Computed values

We ran PBEsol on a 2D slab of GaTe (lattice fixed to that of GaSe) and found that its ionization potential (IP) is 4.4 eV. We ran rev-vdW-DF2 on Pt3PdGeSi3 in Pm (lattice fixed to that of PdNi3GeSi3) and found that its N(E) within ~0.2 eV of EF is 0.220 states/eV per atom. We ran Stillinger-Weber (force field) on HgTe in F-43m and found that its modulus of rigidity (Hill average) is 14.42 GPa, its Hill-averaged Young's modulus is 38.85 GPa, its relative energy vs. the wurtzite polymorph is 0.00 meV/atom, its Poisson's ratio (Hill) is 0.347, its polycrystalline longitudinal sound velocity is 2.759 km/s and its vt (polycrystal) is 1.336 km/s. In experiments on it, the shear modulus is 14.7 GPa, the Young's modulus is 39.4 GPa (290 K, Hill average from single-crystal stiffnesses), the Poisson's ratio is 0.35 (290 K, Hill average from single-crystal stiffnesses) and the longitudinal speed of sound is 2.76 km/s (298 K). We ran HSE06@PBE on ZnCdSi2O6 in R3 (uniaxially strained by +3% along [1-100]) and found that its calculated lowest direct bandgap is 4.824 eV. We ran HSE06@PBE on a 2D slab of Pt3TeSSe4 (uniaxially strained by +1.6% along a shortest lattice vector, transverse dimensions unchanged) (remark: doubtful) and found that its conduction band minimum below the vacuum level is 4.4 eV. We ran PBEsol on CoFeVGe in F-43m (uniaxial ε_[111] = -2.25%, ε⊥ = 0) and found that its magnetic moment per atom is 0.5 Bohr magnetons per atom. In the lab, unstrained CoFeVGe (alloy, Im-3m) shows a saturation moment per atom of 0.4481 μB (100 K, magnetization isotherm to 3 T). When Mo2HfWS8 in P-6m2 is calculated with LDA, the N(E) within ~0.4 eV of EF is 0.116 states/eV per atom. We ran WC on InBN2 in P3m1 (on the lattice of GaBN2) and found that its average electron effective mass is 0.30 mₑ. When rock-salt SrTe in Fm-3m is calculated with r2SCAN, the modulus of rigidity (Hill average) is 22.40 GPa, the Hill-averaged Young's modulus is 55.36 GPa, the second-order elastic constant C11 is 82.38 GPa, the second-order elastic constant C12 is 11.19 GPa and the second-order elastic constant C44 is 16.28 GPa. We ran PBEsol on anatase TiO2 in I41/amd (+2% biaxial strain in the (001) plane, other dimensions held) and found that its lowest q = 0 optical phonon frequency ν_opt (minus sign if imaginary) is 74.00 1/cm, its ε∞ (isotropic average) is 6.791, its directionally averaged long-wavelength refractive index is 2.606 and its linear birefringence (e-ray index minus o-ray index) is -0.081. As measured, unstrained TiO2 (anatase, I41/amd) has an electronic permittivity of 6.25 (at 600 nm), a refractive index of 2.55 (in air) and a size of the birefringence of 0.0732 (at 589 nm, 298 K). We ran PBE on LuYSe2F2 in R-3m ((0001) plane strained biaxially by +1.6%, remaining dimensions unchanged) and found that its average nearest-neighbor distance ⟨dNN⟩ is 2.606 Å, its minimum distance from F to its nearest neighbors is 2.385 Å and its largest F–ligand distance in the first coordination shell is 2.436 Å. When TiWO4 in Pnc2 (uniaxially strained by -0.8% along [100]) is calculated with PET-OMAD-S (machine-learned potential), the ΔE vs. the undeformed cell is 0.517 meV/atom and the stress along the uniaxial loading direction (positive for tension) is -1.865 GPa. When Al4Cu2NiPt in Pmmm is calculated with PBE, the formation energy per atom is -0.5 eV atom⁻¹. When Sn2Co3S2 in R-3m (+1% biaxial strain parallel to (0001)) is calculated with PBEsol, the largest local magnetic moment (spin contribution) is 0.351 Bohr magnetons. In the lab, unstrained Sn2Co3S2 (rhombohedral shandite, R-3m) shows an ordered moment of 0.3 μB (for Co, earlier transport measurements as cited). When Nb2Se5 in I4/mmm is calculated with MACE-MPA-0 (machine-learned potential), the modulus of rigidity (Hill average) is 8.25 GPa, the Hill-averaged Young's modulus is 22.84 GPa, the second-order elastic constant C11 is 53.56 GPa, the second-order elastic constant C12 is 49.22 GPa, the second-order elastic constant C13 is 22.40 GPa and the second-order elastic constant C33 is 32.15 GPa. We ran vdW-DF-cx on SnSiO4 in Cmmm and found that its cell volume per atom is 10 Å³ per atom. We ran GFN1-xTB (tight binding) on BC8 Sn and found that its E − E(diamond structure) is 62.12 meV/atom. When V2Ti3S2Se8 in P3m1 (lattice fixed to that of Zr3V2S2Se8) is calculated with r2SCAN, the magnetic moment per atom is 0.1 Bohr magnetons per atom. We ran HSE06@PBE on InGaO3 in R-3 and found that its calculated lowest direct bandgap is 3.171 eV. As measured, InGaO3 (β-Ga2O3 type, C2/m) has a band gap of 3.3 eV (approximate). When Co3IrSi8 in R-3m (4 GPa) is calculated with PBEsol, the calculated VBM–CBM gap is 0.0 eV. When Mo6C5 in C2/m is calculated with LAK (remark: doubtful: it includes the strain energy of another functional's geometry), the formation energy per atom is 0.1 eV atom⁻¹. We ran WC on a 2D slab of NbSe2 (in-plane strain: +0.75%, biaxial) and found that its N(E) within ~0.2 eV of EF is 0.869 states/eV per atom. We ran PET-OMAD-S (machine-learned potential) on Zr3Nb2N5 in R-3m and found that its lowest q = 0 optical phonon frequency ν_opt (minus sign if imaginary) is 102.4 1/cm. We ran PBEsol on Bi3Sb in Pm (+1.5% uniaxial strain along [001]) and found that its ΔE vs. the undeformed cell is 1.178 meV/atom and its stress along the uniaxial loading direction (positive for tension) is 0.815 GPa.